We ran PBE0 on CuSO₄ (copper sulphate) (space group Pnma, No. 62) (remark: in its own antiferromagnetic order) and found that its magnetic moment per atom is 0.00 μB per atom. When IrSi₃ (iridium trisilicide) (space group P6₃mc, No. 186) is calculated with HSE06+D3, the magnetic moment per atom is 0.00 μB per atom. In the lab, FeNi3 (Pm-3m) shows a saturation moment per atom of 1.183 μB (magnetic induction). When L12 FeNi₃ (space group Pm-3m, No. 221) is calculated with revPBE, the magnetic moment per atom is 1.22 μB per atom. When CrOCl (chromium(III) oxychloride) (space group Pmmn, No. 59) is calculated with r²SCAN+rVV10, the magnetic moment per atom is 1.00 μB per atom. When Gd(NO₃)(OH)₂ (space group P2₁, No. 4) is calculated with PBE+D3 (remark: in its own antiferromagnetic order), the magnetic moment per atom is 0.00 μB per atom. When CeAl2 (space group Fd-3m) is calculated with r²SCAN+rVV10, the magnetic moment per atom is 0.35 μB per atom. When GdAgGe (space group P-62m, No. 189) is calculated with r²SCAN+rVV10 (remark: in its own antiferromagnetic order), the magnetic moment per atom is 0.00 μB per atom. When Ba2GdInSe5 (space group Cmc21) is calculated with GGA-PBEsol (remark: in its own antiferromagnetic order), the magnetic moment per atom is 0.00 μB per atom. When CuFeS₂ (copper iron sulfide) (space group I-42d, No. 122) is calculated with vdW-DF3-opt2 (remark: in its own antiferromagnetic order), the magnetic moment per atom is 0.00 μB per atom. We ran PBE+D3 on Cu₃CdTi₄O₁₂ (space group Im-3, No. 204) (remark: in its own antiferromagnetic order) and found that its magnetic moment per atom is 0.00 μB per atom. When CeNi2Al3 (space group P6/mmm) is calculated with HSE06+D3 (remark: in its own antiferromagnetic order), the magnetic moment per atom is 0.00 μB per atom. When cubic Laves phase HfZn₂ is calculated with r²SCAN+D3, the magnetic moment per atom is 0.34 μB per atom. We ran revPBE+D3 on hexagonal pentatitanium trisilicide and found that its magnetic moment per atom is 0.00 μB per atom. When lacunar spinel GaNb₄S₈ is calculated with r²SCAN+D4, the magnetic moment per atom is 0.00 μB per atom. We ran SCAN on B19 TiPd (remark: in its own antiferromagnetic order) and found that its magnetic moment per atom is 0.00 μB per atom. When GaV4S8 (F-43m) is measured, the saturation moment per atom is 0.062 μB. When lacunar spinel GaV₄S₈ (space group F-43m, No. 216) is calculated with RPBE, the magnetic moment per atom is 0.38 μB per atom.